At the SevenNet-l3i5 (machine-learned potential) level, Pb2Si2CGe3 [Cmm2, no. 35] shows a volume of 23.6 Å³ per atom. At the MACE-MPA-0 (machine-learned potential) level, NASICON-type RbSn2P3O12 shows a volume of 14.1 Å³ per atom. Measurements on RbSn2P3O12 (R-3) find a volume of 13.39 Å³/atom (293 K, diffraction). According to LDA, Al3Ta3N8 [P-6, no. 174] has a volume of 13.7 Å³ per atom. According to PBE, sodium zinc fluoride [Cmcm, no. 63] (at 16 GPa) has a volume of 10.2 Å³ per atom. In the lab, NaZnF3 (Pnma) at ambient pressure shows a volume of 11.72 Å³/atom (293 K, diffraction). According to PBE, bismuth [P6_3/mmc, no. 194] has a volume of 31.6 Å³ per atom. In the lab, Bi (R-3m) shows a volume of 35.38 Å³/atom (diffraction). At the PBE level, C15 CaRh2 shows a volume of 18.0 Å³ per atom. According to PBE+D3(BJ), Cu2ZnSnO4 [P4mm, no. 99] (at 1.5 GPa) has a volume of 13.4 Å³ per atom. At the PBE level, ordered W0.5Mo0.5 [Cmmm, no. 65] (-3.6% biaxial strain in the (001) plane) shows a volume of 15.4 Å³ per atom.